Simulation summary

- Nb2CO in P3m1: GGA-PBE direction-averaged ρλ 33.48 10⁻¹⁶ Ω m², in-plane ρ_0 × λ (⊥ c) 29.33 10⁻¹⁶ Ω m², (ρλ)_c 46.72 10⁻¹⁶ Ω m², Poisson's ratio (Hill) 0.394, polycrystalline longitudinal sound velocity 6.225 km/s, transverse wave speed c_T in a polycrystalline solid 2.606 km/s
- ThCr2Si2-type Co2P2Sr: GGA-PBE direction-averaged ρλ 12.80 10⁻¹⁶ Ω m², in-plane ρ_0 × λ (⊥ c) 10.43 10⁻¹⁶ Ω m², (ρλ)_c 23.47 10⁻¹⁶ Ω m²
- CoRhNiAl3 in P3m1, on the lattice of IrRhNiAl3: GGA-PBEsol direction-averaged ρλ 10.16 10⁻¹⁶ Ω m², in-plane ρ_0 × λ (⊥ c) 10.05 10⁻¹⁶ Ω m², (ρλ)_c 10.40 10⁻¹⁶ Ω m²
- CoCu in Pmmn: GGA-PBEsol direction-averaged ρλ 7.045 10⁻¹⁶ Ω m², Poisson's ratio (Hill) 0.319, polycrystalline longitudinal sound velocity 5.646 km/s, transverse wave speed c_T in a polycrystalline solid 2.911 km/s, Debye temperature Θ_D from the average sound velocity 438.5 K
- CsCl-type AlRh: GGA-PBEsol direction-averaged ρλ 16.86 10⁻¹⁶ Ω m², Poisson's ratio (Hill) 0.301, polycrystalline longitudinal sound velocity 6.437 km/s, transverse wave speed c_T in a polycrystalline solid 3.436 km/s, Debye temperature Θ_D from the average sound velocity 482.9 K
- WC-type chromium monocarbide in P-6m2: GGA-PBEsol direction-averaged ρλ 12.62 10⁻¹⁶ Ω m², in-plane ρ_0 × λ (⊥ c) 15.02 10⁻¹⁶ Ω m², (ρλ)_c 9.570 10⁻¹⁶ Ω m², Poisson's ratio (Hill) 0.212, polycrystalline longitudinal sound velocity 10.47 km/s, transverse wave speed c_T in a polycrystalline solid 6.328 km/s
- RuRhNi in P3m1: GGA-PBE direction-averaged ρλ 4.761 10⁻¹⁶ Ω m², in-plane ρ_0 × λ (⊥ c) 4.377 10⁻¹⁶ Ω m², (ρλ)_c 5.773 10⁻¹⁶ Ω m²
- AgAl2Co2 in R-3m: GGA-PBEsol direction-averaged ρλ 10.31 10⁻¹⁶ Ω m², in-plane ρ_0 × λ (⊥ c) 8.986 10⁻¹⁶ Ω m², (ρλ)_c 14.60 10⁻¹⁶ Ω m²
- CuIr in P4/mmm: GGA-PBEsol direction-averaged ρλ 4.375 10⁻¹⁶ Ω m², in-plane ρ_0 × λ (⊥ c) 4.034 10⁻¹⁶ Ω m², (ρλ)_c 5.263 10⁻¹⁶ Ω m², Poisson's ratio (Hill) 0.357, polycrystalline longitudinal sound velocity 4.742 km/s, transverse wave speed c_T in a polycrystalline solid 2.234 km/s
- Li2HgSn in F-43m: GGA-PBEsol direction-averaged ρλ 41.73 10⁻¹⁶ Ω m²
- nickel monoaluminide in P-6m2, on the lattice of AgAl: GGA-PBE direction-averaged ρλ 11.39 10⁻¹⁶ Ω m², in-plane ρ_0 × λ (⊥ c) 14.54 10⁻¹⁶ Ω m², (ρλ)_c 7.943 10⁻¹⁶ Ω m²
- Co2RuTa in P4/mmm: GGA-PBE direction-averaged ρλ 6.743 10⁻¹⁶ Ω m², in-plane ρ_0 × λ (⊥ c) 7.345 10⁻¹⁶ Ω m², (ρλ)_c 5.793 10⁻¹⁶ Ω m², Poisson's ratio (Hill) 0.286, polycrystalline longitudinal sound velocity 5.768 km/s, transverse wave speed c_T in a polycrystalline solid 3.157 km/s
- HfPtSe2Te2 in Pm: PBE+D3(BJ) (remark: doubtful) direction-averaged ρλ 57.69 10⁻¹⁶ Ω m²
- CsNi2Se2 in I4/mmm: GGA-PBE direction-averaged ρλ 15.66 10⁻¹⁶ Ω m², in-plane ρ_0 × λ (⊥ c) 11.12 10⁻¹⁶ Ω m², (ρλ)_c 85.32 10⁻¹⁶ Ω m²
- gamma-molybdenum monocarbide: GGA-PBEsol direction-averaged ρλ 16.14 10⁻¹⁶ Ω m², in-plane ρ_0 × λ (⊥ c) 15.20 10⁻¹⁶ Ω m², (ρλ)_c 18.41 10⁻¹⁶ Ω m², Poisson's ratio (Hill) 0.218, polycrystalline longitudinal sound velocity 9.027 km/s, transverse wave speed c_T in a polycrystalline solid 5.418 km/s; vs experiment: MoC (hexagonal): Poisson's ratio 0.204
- IrRu3 in P-6m2: GGA-PBEsol direction-averaged ρλ 5.229 10⁻¹⁶ Ω m²
- NbNi3 in I4/mmm, on the lattice of VNi3: GGA-PBE direction-averaged ρλ 12.64 10⁻¹⁶ Ω m², in-plane ρ_0 × λ (⊥ c) 10.96 10⁻¹⁶ Ω m², (ρλ)_c 18.18 10⁻¹⁶ Ω m²
- Co3Cu2 in P-3m1: GGA-PBE direction-averaged ρλ 9.567 10⁻¹⁶ Ω m², in-plane ρ_0 × λ (⊥ c) 9.556 10⁻¹⁶ Ω m², (ρλ)_c 9.590 10⁻¹⁶ Ω m²
- L12 NaPb3: GGA-PBEsol direction-averaged ρλ 9.567 10⁻¹⁶ Ω m², Poisson's ratio (Hill) 0.345, polycrystalline longitudinal sound velocity 2.454 km/s, transverse wave speed c_T in a polycrystalline solid 1.193 km/s, Debye temperature Θ_D from the average sound velocity 130.6 K
- Al4Co in R-3m: GGA-PBE direction-averaged ρλ 8.410 10⁻¹⁶ Ω m², in-plane ρ_0 × λ (⊥ c) 9.134 10⁻¹⁶ Ω m², (ρλ)_c 7.260 10⁻¹⁶ Ω m²
- AsRu2Si in Fm-3m: GGA-PBE direction-averaged ρλ 9.038 10⁻¹⁶ Ω m², Poisson's ratio (Hill) 0.314, polycrystalline longitudinal sound velocity 6.141 km/s, transverse wave speed c_T in a polycrystalline solid 3.195 km/s, Debye temperature Θ_D from the average sound velocity 445.2 K
- Ag2GeZn in Fm-3m: GGA-PBE direction-averaged ρλ 10.29 10⁻¹⁶ Ω m²
- NiPd in P4/nmm: GGA-PBE direction-averaged ρλ 7.263 10⁻¹⁶ Ω m², in-plane ρ_0 × λ (⊥ c) 6.416 10⁻¹⁶ Ω m², (ρλ)_c 9.867 10⁻¹⁶ Ω m²
- AgAlCu in P3m1: GGA-PBEsol direction-averaged ρλ 9.037 10⁻¹⁶ Ω m², in-plane ρ_0 × λ (⊥ c) 8.956 10⁻¹⁶ Ω m², (ρλ)_c 9.204 10⁻¹⁶ Ω m², Poisson's ratio (Hill) 0.354, polycrystalline longitudinal sound velocity 4.775 km/s, transverse wave speed c_T in a polycrystalline solid 2.272 km/s
- InIrPt2 in P4/mmm: GGA-PBEsol direction-averaged ρλ 8.356 10⁻¹⁶ Ω m², in-plane ρ_0 × λ (⊥ c) 7.909 10⁻¹⁶ Ω m², (ρλ)_c 9.421 10⁻¹⁶ Ω m², Poisson's ratio (Hill) 0.328, polycrystalline longitudinal sound velocity 4.504 km/s, transverse wave speed c_T in a polycrystalline solid 2.278 km/s
- nickel monotelluride in P63/mmc, on the lattice of PdTe: GGA-PBEsol direction-averaged ρλ 8.929 10⁻¹⁶ Ω m², in-plane ρ_0 × λ (⊥ c) 10.85 10⁻¹⁶ Ω m², (ρλ)_c 6.594 10⁻¹⁶ Ω m²
- C3CrHfW in P3m1: GGA-PBE direction-averaged ρλ 24.06 10⁻¹⁶ Ω m², in-plane ρ_0 × λ (⊥ c) 25.36 10⁻¹⁶ Ω m², (ρλ)_c 21.82 10⁻¹⁶ Ω m²
- TaNi3 in I4/mmm, on the lattice of TaPd3: GGA-PBEsol direction-averaged ρλ 15.32 10⁻¹⁶ Ω m², in-plane ρ_0 × λ (⊥ c) 14.00 10⁻¹⁶ Ω m², (ρλ)_c 18.85 10⁻¹⁶ Ω m²
- α-cobalt metal in P63/mmc: GGA-PBEsol direction-averaged ρλ 6.055 10⁻¹⁶ Ω m², in-plane ρ_0 × λ (⊥ c) 7.055 10⁻¹⁶ Ω m², (ρλ)_c 4.717 10⁻¹⁶ Ω m²; vs experiment: Co (P63/mmc): product of resistivity and mean free path 12.2 10⁻¹⁶ Ω m² (film, by Fuchs' model, Fuchs-Sondheimer fit of resistivity against thickness)
- CTiV in R3m: GGA-PBE direction-averaged ρλ 9.144 10⁻¹⁶ Ω m², in-plane ρ_0 × λ (⊥ c) 9.942 10⁻¹⁶ Ω m², (ρλ)_c 7.880 10⁻¹⁶ Ω m², Poisson's ratio (Hill) 0.380, polycrystalline longitudinal sound velocity 6.714 km/s, transverse wave speed c_T in a polycrystalline solid 2.956 km/s
- AlCoCuPt in P4mm: GGA-PBE direction-averaged ρλ 10.98 10⁻¹⁶ Ω m², in-plane ρ_0 × λ (⊥ c) 8.955 10⁻¹⁶ Ω m², (ρλ)_c 20.03 10⁻¹⁶ Ω m²
- chromium diphosphide in P6/mmm: GGA-PBEsol (remark: not the ground state) direction-averaged ρλ 5.410 10⁻¹⁶ Ω m², in-plane ρ_0 × λ (⊥ c) 5.662 10⁻¹⁶ Ω m², (ρλ)_c 4.968 10⁻¹⁶ Ω m²